PBEsol predicts that Cu2Al3 (P-3m1, #164) has a near-Fermi-level density of states (DOS, window half-width ≈ 0.2 eV) of 0.263 states/eV per atom. HSE06 gives Sc2SeTe2 (R3m, #160) (+1.2% biaxial strain in the (0001) plane) a calculated smallest valence-to-conduction band gap at the same k-point of 1.936 eV. Experiment gives YN (Fm-3m) a volume of 14.65 Å³/atom (diffraction). revM06 predicts that B1 yttrium nitride has a cell volume per atom of 14.7 A^3/atom. LDA gives bismuth trifluoride (Cmcm, #63) a calculated smallest valence-to-conduction band gap at the same k-point of 4.867 eV. PBEsol predicts that In2Ga2BAs5 (I-4m2, #119) (remark: doubtful: it relaxed to a cell whose proportions differ from the given one's by over 8%) has a cell volume per atom of 22.8 A^3/atom. LDA gives wurtzite-kesterite Ag2ZnSiS4 a directionally averaged hole effective mass (harmonic mean) of 0.862 m_0. r2SCAN gives NiPtBi3 (P21/m, #11) (at 4 GPa) a cell volume per atom of 22.3 A^3/atom. optPBE-vdW gives FeB-type MnB (Pnma) a near-Fermi-level density of states (DOS, window half-width ≈ 0.2 eV) of 0.609 states/eV per atom, a degree of spin polarisation around EF of 30.99 % and a highest spin moment of any atom of 1.818 μ_B. r2SCAN predicts that Li2AgAsSeS3 (Cm, #8) (+1.2% biaxial strain in the (100) plane) has a cell volume per atom of 21.8 A^3/atom. revTPSS gives tetragonal dichromium boride (+2% uniaxial strain along [001]) a R(589 nm) of 59.27 %, a n(589 nm) of 3.605, an Im(ñ) at 589 nm of 3.768, a n(193 nm) of 1.289 and an Im(ñ) at 193 nm of 2.401. HSE06 predicts that Ca4Hf3TiO11 (Pm) (on the lattice of Sr4Hf3TiO11) has a calculated energy gap of 1.00 eV. r²SCAN+D3(BJ) predicts that SnTeS4 (P2/m, #10) has an arithmetic mean of the Voigt and Reuss shear moduli of 19.51 GPa, a VRH Young's modulus of 48.85 GPa and a VRH Poisson's ratio of 0.252. PET-OMat-S (machine-learned potential) predicts that WCu2Al (P4/mmm, #123) has a cell volume per atom of 13.4 A^3/atom. revTPSS gives Ni7PtSn8 (P-3m1, #164) a calculated energy gap of 0.00 eV. MS1 predicts that Ir3Si (I4/mcm, #140) (+4.5% biaxial strain in the (001) plane) has a cell volume per atom of 14.1 A^3/atom. PBEsol gives Nd2MnReSn2 (P-4m2, #115) (at 1.5 GPa) a cell volume per atom of 22.9 A^3/atom.